DFT results

crystal	space group	system	method	result	measured
yttrium monoaluminate	R-3c, #167	-	PBE	a 5.311 Å; lattice parameter c 12.76 Å; ρ_calc 5.237 g/cc; average nearest-neighbor distance 1.977 Å; mean Y–neighbor distance (3 nearest neighbors) 2.236 Å	YAlO3 (orthorhombic perovskite, Pnma): density 5.35 g/cm³
Nb3B2	P4/mbm, #127	substitutional O impurity at the B site, site fraction 1/12	r2SCAN	a 6.213 Å; lattice parameter c 3.299 Å; average distance from the impurity site to its closest neighbour 2.148 Å; volumetric strain based on volume per atom 0.474 %	-
Ti2FeCuO6	R3, #146	substitutional Ga impurity at the Ti site (site 2 of 2), site fraction 1/8	PBEsol	a 5.036 Å; lattice parameter c 13.79 Å; mean distance between the dopant and its 6 nearest neighbours 2.012 Å; volumetric strain based on volume per atom -0.287 %	-
L12 PtFe3	Pm-3m, #221	-	PBEsol	a 3.688 Å	a = 3.727 Å (Cu3Au type (L1_2))
cubic BAs	F-43m	Sn substituting for As, 1 in 27	r2SCAN	a 4.804 Å; mean distance between the dopant and its 4 nearest neighbours 2.209 Å; volumetric strain based on volume per atom 1.097 %	-
2H-molybdenum(IV) telluride	P63/mmc, #194	-	r2SCAN+rVV10	a 3.546 Å; lattice parameter c 14.21 Å; ρ_calc 7.537 g/cc; average nearest-neighbor distance 2.724 Å; average interlayer spacing 7.103 Å	a = 3.52, c = 13.97 Å (hexagonal), density 7.8 g/cm³ (2H (α))
Sn2ZnCdCu4S8	P-42m, #111	substitutional Bi impurity at the Sn site (site 2 of 2), site fraction 1/4	PBEsol	a 5.486 Å; lattice parameter c 10.86 Å; mean distance between the dopant and its 4 nearest neighbours 2.621 Å; volumetric strain based on volume per atom 1.369 %	-
CuAu2	C2/c	-	PBEsol	a 4.912 Å; lattice parameter b 8.295 Å; lattice parameter c 4.909 Å; ρ_calc 16.30 g/cc; average nearest-neighbor distance 2.714 Å; conventional unit cell angle β 111.2 °	-
SnSSe	P-3m1	-	PBE+D3(BJ)	a 3.754 Å; lattice parameter c 11.81 Å; ρ_calc 5.291 g/cc; average nearest-neighbor distance 2.642 Å; average interlayer spacing 5.907 Å	a = 3.708 Å (hexagonal, single crystal, first of two samples)
TiHfS4	P-3m1, #164	substitutional Bi impurity at the S site (next to 3 Ti), site fraction 1/16	PBE+D3(BJ)	a 3.490 Å; lattice parameter c 11.63 Å; mean distance between the dopant and its 3 nearest neighbours 2.961 Å; volumetric strain based on volume per atom 2.936 %	-
Pt5TlSi	P4/mmm	under +2.25% of biaxial strain in the (001) plane (on the ordered crystal's own axes)	PBEsol	a 4.048 Å; lattice parameter c 6.974 Å	-
PrH3O3	P63/m, #176	-	PBE	a 6.536 Å; lattice parameter c 3.738 Å; ρ_calc 4.609 g/cc; average nearest-neighbor distance 1.197 Å; shortest interatomic distance d_min 0.974 Å	a = 6.454, c = 3.772 Å (hexagonal), density 4.69 g/cm³
SnSi2O6	C2, #5	substitutional P impurity at the O site (site 2 of 3), site fraction 1/24	PBEsol	a 9.113 Å; lattice parameter b 5.043 Å; lattice parameter c 5.735 Å; mean distance between the dopant and its 2 nearest neighbours 2.213 Å; volumetric strain based on volume per atom 3.297 %	-
2H-MoSSe	-	substitutional I impurity at the S site, +1.5% biaxial strain in the (0001) plane, 1/8 doping	PBE+D3(BJ)	a 3.260 Å; lattice parameter c 12.59 Å; mean distance between the dopant and its 3 nearest neighbours 2.761 Å; volumetric strain based on volume per atom 2.338 %	-
Cu2BiSbS4	Pmn21	-	PBEsol	a 3.821 Å; lattice parameter b 6.081 Å; lattice parameter c 14.16 Å	-
Sn2Au4K	I4/mcm, #140	substitutional La impurity at the K site, site fraction 1/4	r2SCAN	a 8.813 Å; lattice parameter c 8.433 Å; mean distance between the dopant and its 8 nearest neighbours 3.282 Å; volumetric strain based on volume per atom -1.759 %	-
tungstenite (tungsten(IV) sulfide)	P63/mmc, #194	substitutional vanadium impurity at the W site, site fraction 1/8	r2SCAN+D3(BJ)	a 3.176 Å; lattice parameter c 12.20 Å; mean distance between the dopant and its 6 nearest neighbours 2.353 Å; volumetric strain based on volume per atom -1.104 %	-
Al2NiRu	Fm-3m, #225	-	PBE	a 5.898 Å	-
Ni4Pd2PtFe	P4mm, #99	-	r2SCAN	a 3.721 Å; lattice parameter c 7.243 Å	-
Sn2TiSe6	P-3m1, #164	substitutional Bi impurity at the Sn site, site fraction 1/8	PBE+D3(BJ)	a 3.765 Å; lattice parameter c 17.81 Å; mean distance between the dopant and its 6 nearest neighbours 2.827 Å; volumetric strain based on volume per atom 0.317 %	-
dicadmium stannate	Pbam, #55	-	PBE	a 5.632 Å; lattice parameter b 10.10 Å; lattice parameter c 3.233 Å; ρ_calc 7.356 g/cc; average nearest-neighbor distance 2.152 Å; shortest interatomic distance d_min 2.078 Å	a = 5.546, b = 9.888, c = 3.193 Å (diffraction, on the paper's own axes)
GaInSc2O6	R3, #146	-	PBE	a 5.336 Å; lattice parameter c 14.33 Å	-
SnSi6C7	R3m, #160	substitutional B impurity at the C site (site 2 of 7), B doping level: 14.3%	r2SCAN	a 3.134 Å; lattice parameter c 55.64 Å; mean distance between the dopant and its 4 nearest neighbours 2.131 Å; volumetric strain based on volume per atom 1.528 %	-
TiGePTe2	R3m	-	PBE+D3(BJ)	a 3.593 Å; lattice parameter c 29.79 Å; ρ_calc 6.083 g/cc; average nearest-neighbor distance 2.650 Å; average interlayer spacing 9.928 Å	-